Simulation summary

SOGGA run on Cu2CdSnTe4 [I-42m], Pd substituting for Cd, 1 in 4 finished: calculated E_LUMO − E_HOMO = 0.000 eV
HSEsol run on monoclinic HgSnS [P2_1/m], (010) surface, 6.0 Å film finished: calculated minimum direct band gap = 1.428 eV
HSE run on Fr2KYBr6 [Fm-3m], neutral K-on-Fr antisite, 40-atom cell finished: calculated max. energy gap near E_F = 5.277 eV, calculated E_LUMO − E_HOMO = 5.277 eV
r2SCAN+rVV10 run on tetragonal CsNaSb [I4/mmm], (100) surface, 5.5 Å film finished: specific surface energy = 0.3 J m⁻²
GGA-PBEsol run on hexagonal BaY3Ru [P6_3/mmc] finished: bulk modulus K = 31 GPa
SCAN+rVV10 run on cubic PdBiTe [P2_13] finished: electronic DOS in a window of about ±0.4 eV centered on the Fermi energy = 0.435 states/eV per atom
LDA run on cubic Nb2VMo [Fm-3m] finished: electronic DOS in a window of about ±0.2 eV centered on the Fermi energy = 1.264 states/eV per atom, Fermi velocity averaged over the Fermi surface = 4.918 10⁵ m/s
PET-OMat-S (machine-learned potential) run on trigonal ordered Ta0.375Nb0.625N [P3m1] finished: isotropic shear modulus μ (Hill approximation) = 215.3 GPa, E_VRH = 529.9 GPa, elastic constant C11 = 603.2 GPa, elastic constant C12 = 188.1 GPa, elastic constant C13 = 152.4 GPa, elastic constant C33 = 762.9 GPa
GGA-PBEsol run on monoclinic BaLa5Sb6 [C2/m], (010) surface, 20.8 Å film finished: calculated energy gap = 0.0 eV
rev-vdW-DF2 run on HfZrTi2Sn2S12 [P1] finished: effective mass of electrons = 0.70 m0
GGA-PBEsol run on MgTiGa2 [P4/mmm], neutral Ti-on-Ga antisite, 32-atom cell, from the pure elements finished: E_f = 0.9 eV
GGA-PBEsol run on scandium arsenide, (001)-oriented film, about 14 Å thick, with Y for the outermost Sc finished: electronic DOS in a window of about ±0.2 eV centered on the Fermi energy = 0.139 states/eV per atom
PET-MAD-S 1.6 (machine-learned potential) run on monoclinic BaSrCa4P4 [C2/m] finished: transverse sound velocity v_t of the polycrystalline aggregate = 2.876 km/s, Debye temperature derived from elastic moduli = 306.9 K
GGA-PBEsol run on rhombohedral InAl3P2As2 [R3m], (11-20) surface, 6.0 Å film finished: electron affinity χ = 5.0 eV
PET-MAD-S 1.6 (machine-learned potential) run on monoclinic lanthanum monogermanide [P2_1/m] finished: cell volume per atom = 27 Å^3/atom [measured: LaGe (Cmcm): volume 26.46 Å³/atom (diffraction)]
BLYP run on cubic titanium(III) fluoride, Hf on the Ti site, 1 in 8 finished: electronic DOS in a window of about ±0.4 eV centered on the Fermi energy = 0.519 states/eV per atom, spin polarisation in the vicinity of the Fermi level = 97.20 %, M_tot per cell = 7.993 μB, largest on-site spin moment = 1.065 μB
optB86b-vdW run on β-strontium orthosilicate, Ru on the Sr site (17-fold site), 1 in 8 (remark: doubtful: the run may have ended in a false, metastable or unconverged electronic or spin state) finished: calculated max. energy gap near E_F = 1.249 eV, calculated E_LUMO − E_HOMO = 0.053 eV
r2SCAN+D3(BJ) run on monoclinic WMoSSe3 [P2/m], 2D form, 2 layers finished: energy of cleavage = 0.5 J m⁻²
vdW-DF3-opt2 run on Ta5W4Zn, (101)-oriented film, about 13 Å thick ({510} on the underlying cubic axes), with Hf for the outermost Ta finished: electronic DOS in a window of about ±0.2 eV centered on the Fermi energy = 0.738 states/eV per atom
BEEF-vdW run on Na6Ca3Ge3SeBr17 [P1] finished: calculated max. energy gap near E_F = 2.817 eV, calculated E_LUMO − E_HOMO = 0.284 eV
OFR2 run on skutterudite rhodium triphosphide, Fe on the Rh site, 1 in 8 finished: electronic DOS in a window of about ±0.4 eV centered on the Fermi energy = 0.149 states/eV per atom
r²SCAN run on tetragonal Ba2AgSbO6 [I4/m], (100) surface, 11.2 Å film finished: electron affinity χ = 5.4 eV
HSE run on rutile TiO2 [P42/mnm] finished: m_h* (harmonic average over directions) = 2.658 m0 [measured: TiO2 (anatase, I41/amd): hole mass 0.8 m_e]
r2SCAN0 run on tetragonal Ag6GeSO8 [I4_1/amd] finished: calculated E_LUMO − E_HOMO = 1.729 eV
AM05 run on Ca5Mg [P-6m2], (11-20) surface, 3.8 Å film finished: calculated energy gap = 0.0 eV
HSE run on monoclinic NaO2Br [P2_1/c], (010) surface, 17.0 Å film finished: specific surface energy = 0.1 J m⁻²
r²SCAN run on tetragonal BaCu2P2 [P4/nmm] finished: formation energy per atom = -0.6 eV per atom
HSE12 run on monoclinic KNaZnO2 [C2/c], (001) surface, 8.9 Å film finished: calculated energy gap = 3.4 eV
GGA-PBEsol run on Sc5Au4In [P4/mmm], (101) surface, 6.6 Å film finished: electronic DOS in a window of about ±0.2 eV centered on the Fermi energy = 0.994 states/eV per atom
GGA-PBEsol run on triclinic Ag3AuHg4S4 [P-1] (remark: doubtful: it relaxed to a cell whose proportions differ from the given one's by over 8%) finished: effective mass of electrons = 0.23 m0
PET-OMat-S (machine-learned potential) run on hexagonal Sc2PBi [P6_3/mmc] finished: elastic constant C44 = 50.53 GPa, Hill-averaged Poisson ratio = 0.317
GGA-PBEsol run on monoclinic K2NaAu3C6 [C2/m] finished: v_L (polycrystal) = 3.713 km/s, transverse sound velocity v_t of the polycrystalline aggregate = 2.024 km/s, Debye temperature derived from elastic moduli = 241.7 K